First-principles data

compound & space group & case & method & remark & average volume per atom [Å3/atom] & observed \\
\hline
Mo4ReS6Te4 & R3m & at 2 GPa & r2SCAN+D3(BJ) & - & 19.7 & - \\
NiTi & P31m & -1% uniaxial strain along [0001] & DFT-PBEsol & - & 13.0 & unstrained NiTi (P21/m): volume 13.68 Å³/atom (diffraction) \\
Sc$_3$Au$_2$Zn$_2$Sn$_2$ & Cm & - & DFT-HSE06 & - & 19.8 & - \\
LaNiSb$_2$ & P4/nmm & - & DFT-r2SCAN & - & 24.7 & - \\
Cu$_3$NiSe$_2$S$_2$ & Cmm2 & - & DFT-HSE06 & - & 20.9 & - \\
Pd$_2$Si & P6$_3$/mmc & pressurized to 5 GPa & PET-OMAD-S (machine-learned potential) & - & 13.5 & Pd2Si (P-62m) at ambient pressure: volume 13.94 Å³/atom (diffraction) \\
high-temperature BaSiO$_3$ & - & (001) biaxial strain, ε = -1.2% & DFT-r2SCAN & - & 15.9 & - \\
Ag$_5$Cu$_3$ & P4/mmm & - & SOGGA11 & - & 16.3 & - \\
MgCdHg$_2$Te$_4$ & P4mm & - & PET-MAD-S 1.6 (machine-learned potential) & - & 28.1 & - \\
CaCdZn$_2$O$_4$ & P3m1 & - & DFT-PBEsol & - & 14.2 & - \\
Cs$_2$PdZnBr$_6$ & I4/mmm & - & DFT-PBEsol & - & 31.1 & - \\
MgLa$_2$O$_4$ & Cmce & - & DFT-HSE06 & - & 13.7 & - \\
LaMgGa & P63/mmc & - & HISS & - & 26.0 & LaMgGa (P-62m): volume 25.56 Å³/atom (diffraction) \\
PbSiTeO$_6$ & P-6c2 & - & mBEEF & - & 13.2 & - \\
BaMn$_4$O$_7$ & P6$_3$/m & - & SevenNet-0 (machine-learned potential) & not the ground state & 14.0 & - \\
Ag$_6$SeO$_6$ & R-3 & - & DFT-PBEsol & - & 13.4 & - \\